Simulation summary

formula  space group  system  method  remark  result  experimental value
ordered In0.5Ga0.5S  No. 160  sheet, 1 layer  vdW-DF  doubtful  EA 4.45 eV  -
PtCuAl4  No. 166  Si-on-Al substitution (10-fold site), 1 in 16  PBE  doubtful: it includes the strain energy of another functional's geometry  substitution energy E_sub 0.39 eV  -
Al  Fm-3m  -  PBE  -  atomic volume 16.5 Å3/atom  volume = 16.60 Å³/atom (diffraction)
NaLi3C2O6  No. 12  -  PBEsol  -  crystal density 2.191 g/cm³; nearest-neighbor distance averaged over all atoms 1.554 Å; a 9.216 Å; lattice parameter b 4.875 Å; cell length c 5.577 Å; lattice parameter β (conventional cell) 97.62 deg  -
Ca3S2Se  P-6m2  (11-20) surface, 6.0 Å film  PET-OMat-S (machine-learned potential)  -  surface energy σ 0.77 J/m^2  -
SnGeSi10  P1  -  PBE  -  atomic volume 21.8 Å3/atom  -
CoAgAl2  No. 123  neutral Co antisite on the Ag site, under -2.4% of biaxial strain in the (001) plane (on the ordered crystal's own axes), 32-atom cell  PBEsol  -  density of electronic states g(E) within roughly 0.4 eV on either side of the Fermi level 0.455 states/eV per atom; spin polarisation in the vicinity of the Fermi level 9.29 %; highest spin moment of any atom 0.321 Bohr magnetons  -
ordered GeS0.5Te0.5  No. 8  (0 1 0) face, 17.9 Å film  PBE  doubtful: it includes the strain energy of another functional's geometry  surface energy σ 0.18 J/m^2  -
zinc-blende GaN  F-43m  (110) surface, 9.5 Å film  PBEsol  -  surface energy σ 1.95 J/m^2  -
SnGeSi4O12  No. 5  -  PBEsol  -  electron effective mass m* 0.74 mₑ  -
SnSiO4  Pmn21  (100) surface, 6.0 Å film  PBE  doubtful: the cells may differ in a second way, such as a distortion that only some of them made, so their differences needn't come from the stated change  EA 6.21 eV  -
TiW  No. 65  -  PET-MAD-S 1.6 (machine-learned potential)  -  E_f -0.05 eV atom⁻¹  -
zinc orthovanadate  No. 64  Ga-on-Zn substitution (site 1 of 2), 1 in 6  PBE  -  net spin magnetic moment per cell 1 Bohr magnetons; highest spin moment of any atom 0.271 Bohr magnetons  -
Y3ScB8  P6/mmm  -  r2SCAN  -  crystal density 4.725 g/cm³; nearest-neighbor distance averaged over all atoms 2.129 Å; a 6.531 Å; cell length c 3.788 Å; mean nearest-neighbour (NN) distance of scandium for a coordination number of 12 2.639 Å; mean nearest-neighbour (NN) distance of yttrium for a coordination number of 12 2.684 Å  -
SnTe2  I41/amd  neutral Te vacancy, 24-atom cell  PBEsol  -  density of electronic states g(E) within roughly 0.4 eV on either side of the Fermi level 0.569 states/eV per atom  -
Sr3ZrHfTiO9  No. 38  -  r2SCAN  -  atomic volume 13.4 Å3/atom  -
potassium sodium niobate  No. 146  -  PBEsol  doubtful: it includes the strain energy of another functional's geometry  NaNbO3–KNbO3 mixing energy (R3c endmembers as reference) 11.44 meV per atom  -
theta-alumina  No. 12  neutral interstitial H atom, 60-atom cell, O-rich  AM05  doubtful: it includes the strain energy of another functional's geometry  defect formation enthalpy ΔHf 2.93 eV  -
wurtzite gallium phosphide  No. 186  (10-10) face, 10.0 Å film  PBEsol  -  nearest-neighbor distance averaged over all atoms 2.311 Å; vertical distance between the film's topmost and bottommost nuclei 8.181 Å; smallest interatomic separation 2.249 Å  -
ordered Hg0.2Mg0.8S  No. 8  Cl-on-S substitution (site 2 of 5), 1 in 15  r2SCAN  -  a 7.007 Å; lattice parameter b 4.046 Å; cell length c 16.88 Å; average distance from the impurity site to the 4 nearest atoms 2.800 Å; volumetric strain based on volume per atom 1.858 %  -
paraelectric antimony sulfoiodide  No. 62  Sn-on-Sb substitution, 1 in 8  r2SCAN+rVV10  -  calculated maximum gap around the Fermi energy 1.407 eV; calculated HOMO-LUMO gap 0.000 eV  undoped SbSI (paraelectric, Pnma): optical gap = 1.95 eV (300 K, optical absorption edge)
TiSiC2  P63mc  P substituting for C (next to 1 Si and 3 Ti), 1 in 16  PBEsol  doubtful: it includes the strain energy of another functional's geometry  substitution energy E_sub 1.42 eV  -
TiMoP2  No. 44  (0 1 0) face, 4.9 Å film  r2SCAN  -  nearest-neighbor distance averaged over all atoms 2.386 Å; vertical distance between the film's topmost and bottommost nuclei 3.339 Å; smallest interatomic separation 2.320 Å  -
L11 PtCo  No. 166  (11-20) face, 4.1 Å film  PBE  doubtful  density of electronic states g(E) within roughly 0.2 eV on either side of the Fermi level 1.531 states/eV per atom  -